Sr<sub>3</sub>La<sub>2</sub>O<sub>5</sub>Te [P4/mmm] | hybrid DFT (HSE06) | V/N 22.3 Å^3/atom
W2SSe3 [P-1] | rVV10 | V/N 21.2 Å^3/atom
Ga3P2As [Pmn21] | PET-OMAD-S (machine-learned potential) | V/N 20.9 Å^3/atom
PdCu<sub>4</sub>In [Cmmm] | HSEsol | V/N 13.5 Å^3/atom
α-Sn [Fd-3m], at 0.5 GPa | DFT (LDA) | V/N 33.3 Å^3/atom [measured: Sn (Fd-3m) at ambient pressure: volume = 34.19 Å³/atom (diffraction)]
ordered Mg<sub>0.8</sub>Zn<sub>0.2</sub>Te [R3m] | DFT (LDA) | V/N 31.8 Å^3/atom
TlCu<sub>2</sub>InCl<sub>6</sub> [R-3], at 1 GPa | DFT (PBEsol) | V/N 25.5 Å^3/atom
LaCN<sub>2</sub>Cl [P2<sub>1</sub>/m] | DFT (LDA) | V/N 15.2 Å^3/atom [measured: volume = 15.92 Å³/atom (diffraction)]
ordered Mg<sub>0.2</sub>Cd<sub>0.4</sub>Zn<sub>0.4</sub>O [Imm2] | DFT (r2SCAN) | V/N 13.4 Å^3/atom
MgZn2CdS3Se [Cm] | vdW-DF-C09 | V/N 22.2 Å^3/atom
LaCd<sub>2</sub> [P6/mmm] | PET-OMat-S (machine-learned potential) | V/N 27.6 Å^3/atom
CdHgZnSe3 [Cm] | DFT (r2SCAN) | V/N 26.9 Å^3/atom
RuAs<sub>4</sub> [P-1] | hybrid DFT (HSE06) | V/N 18.8 Å^3/atom
MgTiCuZn [F-43m] | HISS | V/N 15.2 Å^3/atom
Hf3In [Pm-3n], at 6 GPa | r2SCAN+SOC | V/N 20.5 Å^3/atom
β-MoB [Cmcm], +1% biaxial strain in the (010) plane | OFR2 | V/N 10.4 Å^3/atom [measured: unstrained MoB (I41/amd): volume = 10.23 Å³/atom (diffraction)]
CdZn<sub>2</sub>S<sub>2</sub>Se [I-4m2] | DFT (r2SCAN) | V/N 22.5 Å^3/atom
CuAgGa<sub>4</sub>As<sub>2</sub>S<sub>4</sub> [C222] | DFT (PBEsol) | V/N 20.7 Å^3/atom
BaCd2AgZn [Fmm2] | hybrid DFT (HSE06) | V/N 26.5 Å^3/atom
K<sub>3</sub>Ta<sub>2</sub>NbO<sub>9</sub> [P-3m1] | DFT (PBEsol) | V/N 12.7 Å^3/atom
PtSiGe [Pmn2<sub>1</sub>] | TPSS | V/N 16.9 Å^3/atom
Ag3CuPd2Sn2 [Amm2] | DFT (PBEsol) | V/N 16.5 Å^3/atom
nickel digermanide (NiGe<sub>2</sub>) [Pnnm] | DFT (PBEsol) | V/N 15.1 Å^3/atom
NbMn<sub>4</sub>Pb [F-43m] | hybrid DFT (HSE06) | V/N 18.7 Å^3/atom